DFT results

formula	symmetry	system	method	remark	result	lab value
ordered RuGe0.5Si0.5	#4	neutral interstitial carbon, 32-atom cell, from the pure elements	PBE	-	formation energy 3.4 eV	-
AgCuAs2S2	Pmn21	-	PET-OMat-S (machine-learned potential)	without LO-TO splitting	top zone-centre optical mode 370 cm⁻¹	-
ordered In0.8Ga0.2As(010) surface	#44	10.8 Å film	PBEsol+D3	-	calculated min. direct gap 0.600 eV	In0.8Ga0.2As (alloy, zinc blende, F-43m): band gap = 0.52 eV (film, 300 K, photoluminescence)
ordered W0.6Mo0.4(010) surface	#69	4.5 Å film	r2SCAN	doubtful: it includes the strain energy of another functional's geometry	surface energy 3.2 J/m²	-
WSiC2(10-10) surface	#186	8.1 Å film	PBE	-	average nearest-neighbour interatomic distance 1.897 Å; separation of the film's two opposite outermost atomic planes 7.508 Å; shortest interatomic distance d_min 1.809 Å	-
ordered Ga0.2Al0.8P	#44	-	PBEsol	-	min. optical phonon freq. at Γ (imag. as negative) 87.32 cm⁻¹; average high-frequency dielectric constant 8.743; directionally averaged long-wavelength refractive index 2.957	-
NbWMo2S8	#25	antimony substituting for molybdenum (site 1 of 2), 1 in 4	r2SCAN	-	electronic DOS in a window of about ±0.4 eV centered on the Fermi energy 0.184 states/eV per atom	-
ordered Ba0.5Sr0.5F2(11-20) surface	#166	6.4 Å film	PBE	-	surface energy 0.5 J/m²	-